Comparing methods with experiment: longitudinal speed of sound

cubic perovskite SrTiO3. Calculations give 8.145 km/s with DFT-PBEsol, 8.336 km/s with DFT (LDA) and 7.95 km/s with DFT-PBE. Experiment gives 8.03 km/s (perovskite structure, polycrystal) and 8.029 km/s (perovskite, 298 K, Hill average of single-crystal elastic constants, ultrasonic pulse).

Mg2SiO4 (Fd-3m). Calculations give 9.54 km/s with rigid-ion Morse (force field), 9.838 km/s with DFT-PBEsol and 10.1 km/s with DFT-r2SCAN. Measurements give 9.79 km/s (spinel, 298 K, isotropic aggregate (VRH)) and 9.81 km/s (ringwoodite).

trigonal Te (P3121). Calculations give 2.309 km/s with DFT-r2SCAN, 2.587 km/s with DFT-PBE and 3.204 km/s with DFT-PBEsol. Experiment gives 2610 m/s, or 2.61 km/s.

NiO (R-3m). Calculations give 6.632 km/s with DFT-PBE, 7.173 km/s with DFT-r2SCAN and 6.922 km/s with DFT (LDA). In the lab it is 6.58 km/s (trigonal, single crystal, 296 K, Hill average from single-crystal constants, ultrasonic pulse).

ScAlO3 perovskite (Pnma). Calculations give 9.442 km/s with DFT-PBEsol, 9.677 km/s with DFT-HSE06 and 9.7 km/s with DFT-r2SCAN. Experiment gives 10.08 km/s (perovskite, isotropic aggregate) and 9.25 km/s (polycrystal, bulk density 4.15 g/cm3).

rhombohedral Bi2Te3 (R-3m). Calculations give 2.14 km/s with DFT-r2SCAN, 1.97 km/s with DFT-PBE and 3.01 km/s with DFT (LDA). In the lab it is 2600 m/s, or 2.6 km/s (bulk reference value).

cinnabar (HgS) (P3221). Calculations give 2.071 km/s with DFT-r2SCAN, 2.703 km/s with DFT (LDA) and 2.236 km/s with DFT-PBEsol. Experiment gives 2.4 km/s (cinnabar).

gamma-Si3N4 (Fd-3m). Calculations give 12.58 km/s with DFT-PBE, 13 km/s with DFT-r2SCAN and 12.79 km/s with DFT (LDA). Experiment gives 12.55 km/s (cubic spinel (gamma), ceramic, Brillouin scattering).

Ti2AlN (P63/mmc). Calculations give 8.75 km/s with DFT (LDA), 8.54 km/s with DFT-PBE and 8.86 km/s with DFT-r2SCAN. Measurements give 8.7 km/s (polycrystal, ultrasonic pulse echo) and 8553 m/s, or 8.553 km/s (211 MAX phase).

Rh (Fm-3m). Calculations give 6.346 km/s with DFT-r2SCAN, 5.065 km/s with GFN1-xTB (tight binding) and 6.615 km/s with DFT (LDA). In the lab it is 6194 m/s, or 6.194 km/s (fcc), 6 km/s and 6190 m/s, or 6.19 km/s.

gamma-Mg2GeO4. Calculations give 8.615 km/s with DFT-HSE06, 8.645 km/s with DFT-r2SCAN and 8.37 km/s with DFT-PBEsol. Measurements give 8.54 km/s (spinel, polycrystal).

BiCuOSe (P4/nmm). Calculations give 3.88 km/s with DFT-PBEsol, 3.96 km/s with DFT (LDA) and 3.85 km/s with DFT-r2SCAN. Measurements give 3290 m/s, or 3.29 km/s.

hexagonal WC (P-6m2). Calculations give 7.02 km/s with DFT-PBE, 7.16 km/s with DFT-r2SCAN and 7.363 km/s with DFT-HSE06. Measurements give 7060 m/s, or 7.06 km/s (ceramic, hot-pressed armor-grade), 6900 m/s, or 6.9 km/s and 7.04 km/s (ceramic, hot-pressed, 2.8 wt% W2C, about 1% porosity).

NiO (Fm-3m). Calculations give 6.6 km/s with DFT-PBE, 6.77 km/s with DFT-PBEsol and 6.91 km/s with DFT (LDA). Experiment gives 6.58 km/s (298 K) and 6.6 km/s (293 K).

diamond-cubic Ge. Calculations give 5.245 km/s with DFT-r2SCAN, 4.991 km/s with DFT-PBEsol and 5.127 km/s with DFT (LDA). In the lab it is 5.295 km/s (cubic, 0 K), 5400 m/s, or 5.4 km/s (low frequency) and 5.41 km/s.

PbTe (Fm-3m). Calculations give 3.207 km/s with DFT (LDA), 3.155 km/s with DFT-PBEsol and 3.163 km/s with r²SCAN+rVV10. In the lab it is 2807 m/s, or 2.807 km/s, 2910 m/s, or 2.91 km/s (rock-salt, ultrasonic) and 2900 m/s, or 2.9 km/s (NaCl type).